Simulation summary

cuprostibite (Cu2Sb) | PET-OMat-S (machine-learned potential) | formation energy from the elements 0.01 eV atom⁻¹ [expt.: formation enthalpy -11.7 kJ/mol, or -0.0404 eV/atom (298 K)]
copper tin oxide CuSn3O4 (P4mm), under an applied pressure of 3 GPa | r2SCAN+rVV10 | ΔV/V0 -6.703 %
magnesium cadmium aluminum oxide MgCdAl4O8 (F-43m) | r²SCAN | modulus of rigidity (Hill average) 87.27 GPa | polycrystalline Young's modulus (Hill) 228.8 GPa | C11 269.2 GPa | C12 168.2 GPa | C44 125.9 GPa
MgZn7O8 (C2/m), +1% biaxial strain in the (001) plane, other dimensions held | PET-OMAD-S (machine-learned potential) | strain energy 2.203 meV per atom | avg. in-plane stress (+ = tension) 3.545 GPa
L10 AuCu, +0.5% biaxial strain parallel to (001) | EAM (force field) | mean atomic volume 14.1 Å³ per atom [expt.: unstrained AuCu (P4/mmm): volume 14.39 Å³/atom (diffraction)]
InGa2YN4 (P-42m) | GGA-PBEsol | wavenumber of the lowest-lying optical phonon at the Brillouin zone centre (negative if imaginary) 128.2 1/cm | average ε∞ 7.286
vacancy-ordered double perovskite Cs2TeCl6 (Fm-3m) | PET-OMAD-S (machine-learned potential) | mean atomic volume 31.6 Å³ per atom [expt.: volume 31.69 Å³/atom (diffraction)]
CsCl-type LaHg (Pm-3m) | PBE+rVV10L | mean atomic volume 29.4 Å³ per atom [expt.: volume 28.25 Å³/atom (diffraction)]
BaMg2 (P63/mmc) | r²SCAN | DOS near EF (about ±0.4 eV) 0.769 states/eV per atom
Ti4NbN5 (C2/m) | PET-OMAD-S (machine-learned potential) (remark: without LO-TO splitting) | highest-frequency Γ mode without LO–TO splitting 604 1/cm
SbSI (Pnma), ε = +2.25% along [001], all other strain components zero | PBE+D3(BJ) | computed lowest direct bandgap 1.662 eV [expt.: unstrained SbSI (paraelectric, Pnma): smallest direct gap 1.88 eV (along c, 298 K, E parallel to c, absorption edge)]
Mg6S3Se2Te (Cm) | r²SCAN | computed band gap 2.64 eV